Calculated properties

SevenNet-0 (machine-learned potential) run on Mg2Ni3B (space group R-3m) finished: B0 = 144 GPa
DFT (PBEsol) run on fluorite calcium fluoride, pressurized to 16 GPa finished: B0 = 155 GPa [experimental value: CaF2 (Fm-3m) at ambient pressure: bulk modulus = 84.5 GPa (298 K, ultrasonic pulse superposition)]
DFT (PBEsol) run on ZnTe (space group F-43m) finished: B0 = 51 GPa [experimental value: bulk modulus = 51 GPa (cubic ZnS type, mean cation polyhedral modulus, equals crystal's by symmetry)]
PET-OMAD-S (machine-learned potential) run on Ge5Sn (space group I-4m2) finished: B0 = 58 GPa